[evGW@r²SCAN] In1 N2 Sc1 (P3m1), Y replacing Sc (site 2 of 2), 1-in-8 replacement: theoretical widest DOS gap near the Fermi level EF = 2.090 eV, theoretical E_gap (HOMO-LUMO) = 2.090 eV
[DFT-LDA] perovskite YGaO3 (Pnma), Ge substituting for O (4-fold site), 1 in 24: theoretical widest DOS gap near the Fermi level EF = 1.625 eV, theoretical E_gap (HOMO-LUMO) = 1.625 eV
[GAM] cristobalite-type PNO (I212121), neutral O self-interstitial, 48 atoms per supercell: theoretical widest DOS gap near the Fermi level EF = 4.597 eV, theoretical E_gap (HOMO-LUMO) = 4.597 eV
[HSE06 hybrid DFT] Al1 Ga4 In1 Sb6 (Pm), Sn replacing Al, 1-in-4 replacement: theoretical widest DOS gap near the Fermi level EF = 0.543 eV, theoretical E_gap (HOMO-LUMO) = 0.000 eV
[HSE06 hybrid DFT] Al1 As7 Ga6 (I-4m2), Hg replacing Ga (site 3 of 3), 8.33% Hg-doped: theoretical widest DOS gap near the Fermi level EF = 0.913 eV, theoretical E_gap (HOMO-LUMO) = 0.000 eV
[HSE06 hybrid DFT] Ba2ScTaO6 (P4/mmm), neutral O interstitial, 40-atom cell: theoretical widest DOS gap near the Fermi level EF = 4.321 eV, theoretical E_gap (HOMO-LUMO) = 4.321 eV; vs experiment: undoped Ba2ScTaO6 (Fm-3m): band gap 4.66 eV (powder, diffuse reflectance)
[HSE06 hybrid DFT] As2 Ga2 In5 P5 (Imm2), neutral vacancy on the In sublattice (site 4 of 5), 28 atoms per supercell: theoretical widest DOS gap near the Fermi level EF = 0.900 eV, theoretical E_gap (HOMO-LUMO) = 0.000 eV
[HSE06 hybrid DFT] 2H-WTe2, Hf replacing W, 1-in-8 replacement: theoretical widest DOS gap near the Fermi level EF = 0.210 eV, theoretical E_gap (HOMO-LUMO) = 0.038 eV; vs experiment: WTe2 (1T' monolayer, Pmn21): band gap 0.06 eV (monolayer, film, doped, ARPES)
[optPBE-vdW] S1 Se1 Te2 Zn4 (I-4), neutral antisite S on the Se sublattice, 32 atoms per supercell: theoretical widest DOS gap near the Fermi level EF = 1.285 eV, theoretical E_gap (HOMO-LUMO) = 1.285 eV
[TASK] Be3 Te4 Zn1 (P-43m), B replacing Be, 16.7% B-doped: theoretical widest DOS gap near the Fermi level EF = 1.089 eV, theoretical E_gap (HOMO-LUMO) = 0.000 eV
[DFT (PBEsol)] ZnPbF6 (R-3), Ga substituting for Zn, 1 in 4: theoretical widest DOS gap near the Fermi level EF = 2.675 eV, theoretical E_gap (HOMO-LUMO) = 0.000 eV
[HSE06 hybrid DFT] thortveitite-type Sc2Ge2O7 (C2/m), W replacing Ge, 1-in-6 replacement: theoretical widest DOS gap near the Fermi level EF = 3.857 eV, theoretical E_gap (HOMO-LUMO) = 2.038 eV, M_tot per cell = 2 Bohr magnetons
[HSE06 hybrid DFT] Al1 As6 Ga2 In3 (Pmm2), neutral vacancy on the As sublattice (site 2 of 4), 24 atoms per supercell: theoretical widest DOS gap near the Fermi level EF = 0.606 eV, theoretical E_gap (HOMO-LUMO) = 0.000 eV
[HSE06 hybrid DFT] F4 K2 Pd1 (P4/mmm) (remark: doubtful): theoretical widest DOS gap near the Fermi level EF = 3.521 eV
[TASK] K3 Se1 Ta1 Te3 (R3m), Sn replacing Ta, 1-in-4 replacement: theoretical widest DOS gap near the Fermi level EF = 2.270 eV, theoretical E_gap (HOMO-LUMO) = 0.000 eV
[r²SCAN+D3(BJ)-ATM] M'-YTaO4, In replacing Ta, 1-in-4 replacement: theoretical widest DOS gap near the Fermi level EF = 3.830 eV, theoretical E_gap (HOMO-LUMO) = 0.647 eV; vs experiment: undoped YTaO4 (P2/c): band gap 5.1 eV (powder, absorption edge and luminescence excitation)
[DD-r²SCANH] SnB4O7 (Pmn21), Al substituting for B (site 1 of 2), 1 in 16: theoretical widest DOS gap near the Fermi level EF = 5.798 eV, theoretical E_gap (HOMO-LUMO) = 5.798 eV
[DFT-LDA] Ag2HfCl6, sheet: theoretical widest DOS gap near the Fermi level EF = 2.333 eV, theoretical E_gap (HOMO-LUMO) = 2.333 eV
[DD-PBE0+SOC] Ga5 In1 P6 (Pmm2): theoretical widest DOS gap near the Fermi level EF = 1.991 eV, theoretical E_gap (HOMO-LUMO) = 1.991 eV
[DD-PBE0] Br5 Cl1 Hf1 Rb2 (I4mm), Se replacing Br (5-fold site), 1-in-20 replacement: theoretical widest DOS gap near the Fermi level EF = 3.367 eV, theoretical E_gap (HOMO-LUMO) = 3.367 eV, M_tot per cell = 1 Bohr magnetons, highest spin moment of any atom = 0.608 Bohr magnetons
[DD-RSH-CAM] B1 C1 Na1 (P-6m2), Ge replacing B, 1-in-12 replacement (remark: doubtful: the step to a band edge, which was taken from another method's bands, may not hold here): theoretical widest DOS gap near the Fermi level EF = 0.716 eV, theoretical E_gap (HOMO-LUMO) = 0.000 eV
[r2SCAN meta-GGA] Cu1 K1 Se1 (P63/mmc), As replacing Se, 1-in-8 replacement (remark: doubtful: the moment doesn't fit the electron count, so bands are partly filled on this k-mesh): theoretical widest DOS gap near the Fermi level EF = 0.369 eV, theoretical E_gap (HOMO-LUMO) = 0.000 eV
[r2SCAN meta-GGA] ReOCl4 (I4), S substituting for O, 1 in 5: theoretical widest DOS gap near the Fermi level EF = 0.501 eV, theoretical E_gap (HOMO-LUMO) = 0.501 eV
[SCAN+rVV10] Al5 Ga1 Sb6 (R3), neutral antisite Sb on the Ga sublattice, 48 atoms per supercell: theoretical widest DOS gap near the Fermi level EF = 0.463 eV, theoretical E_gap (HOMO-LUMO) = 0.463 eV
[r2SCAN meta-GGA] GaSF (Pnnm): theoretical widest DOS gap near the Fermi level EF = 3.763 eV, theoretical E_gap (HOMO-LUMO) = 3.763 eV
[DD-RSH-CAM] Ga3 In3 Se5 Te1 (P3m1), Tl replacing In (site 3 of 3), 1-in-9 replacement: theoretical widest DOS gap near the Fermi level EF = 1.283 eV, theoretical E_gap (HOMO-LUMO) = 1.283 eV
[HSE06 hybrid DFT] chalcopyrite ZnSnP2 (I-42d), Pd substituting for Zn, 1 in 8: theoretical widest DOS gap near the Fermi level EF = 0.882 eV, theoretical E_gap (HOMO-LUMO) = 0.000 eV; vs experiment: undoped ZnSnP2 (chalcopyrite, I-42d): band gap 1.45 eV
[HSE06 hybrid DFT] NaGaBr4 (Pnma): theoretical widest DOS gap near the Fermi level EF = 4.832 eV, theoretical E_gap (HOMO-LUMO) = 4.832 eV
[DD-r²SCANH] ZnO (F-43m), Hf substituting for Zn, 1 in 16 (remark: doubtful: the moment doesn't fit the electron count, so bands are partly filled on this k-mesh): theoretical widest DOS gap near the Fermi level EF = 1.829 eV, theoretical E_gap (HOMO-LUMO) = 0.000 eV, M_tot per cell = 1.25 Bohr magnetons, highest spin moment of any atom = 0.031 Bohr magnetons; vs experiment: undoped ZnO (zinc blende, F-43m): band gap 3.27 eV
[DFT (PBEsol)] Mg2 Ra1 S3 (Immm): theoretical widest DOS gap near the Fermi level EF = 2.056 eV, theoretical E_gap (HOMO-LUMO) = 2.056 eV
[r²SCAN+D3(BJ)] Mg1 O2 Zn1 (P4/nmm), Ga replacing Zn, 1-in-8 replacement: theoretical widest DOS gap near the Fermi level EF = 2.378 eV, theoretical E_gap (HOMO-LUMO) = 0.000 eV; vs experiment: Mg1 O2 Zn1 (alloy, P63mc): band gap 4.5 eV (film)
[HSE06 hybrid DFT] H4 Li3 Rh1 (Cmcm): theoretical widest DOS gap near the Fermi level EF = 1.060 eV, theoretical E_gap (HOMO-LUMO) = 1.060 eV